## GaAs in P42/mnm
r2SCAN results
cell volume per atom: 24.0 Å^3/atom
experiment: GaAs (F-43m): volume = 22.59 Å³/atom (diffraction)

## RbTaAs2 in I-42d
PET-MAD-S 1.6 (machine-learned potential) results
cell volume per atom: 35.1 Å^3/atom

## ordered Mg0.5Zn0.5Se in R3m, biaxial ε_∥ = -3.6%, (0001) plane
SevenNet-l3i5 (machine-learned potential) results
cell volume per atom: 24.2 Å^3/atom

## Hf5Cd in P4/mmm, under uniaxial strain of +1% in the [100] direction
SevenNet-l3i5 (machine-learned potential) results
cell volume per atom: 22.3 Å^3/atom

## Mo2O3 in R-3c, under uniaxial strain of +1% in the [11-20] direction
HSE06 results
cell volume per atom: 10.3 Å^3/atom

## ordered GaSe0.75S0.25 in P63mc
HSE06+D3(BJ) results
cell volume per atom: 22.9 Å^3/atom

## Cs2SbOF5 in I4mm
r2SCAN+D3(BJ)-ATM results
cell volume per atom: 21.3 Å^3/atom

## BaPd2Sb in R-3m
revTPSS results
cell volume per atom: 25.1 Å^3/atom